1. stannite SnCdCu2S4, [001] axis strained by +2.4%, remaining dimensions unchanged: PBEsol theoretical bandgap 0.00 eV; vs experiment: unstrained SnCdCu2S4 (I-42m): band gap = 1.45 eV
2. AlRh2Ti (Fm-3m): LDA electronic density of states near the Fermi level (within about 0.2 eV) 0.825 states/eV per atom, average Fermi velocity 2.624 10⁵ m/s
3. PbCs2F6 (P-3m1), P = 4.5 GPa: r²SCAN V/N 17.5 Å^3/atom
4. Bi2CeAg3 (P-3m1): r²SCAN E_form -0.31 eV/atom
5. ZnCdMgO3 (R3m): HSE06 V/N 13.3 Å^3/atom
6. NiLaN (P42/mmc): optB88-vdW theoretical bandgap 0.00 eV
7. TiHf2N (P63/mmc): SevenNet-0 (machine-learned potential) V/N 16.3 Å^3/atom
8. Mo4WNb3 (P4/mmm): r2SCAN+SOC V/N 16.5 Å^3/atom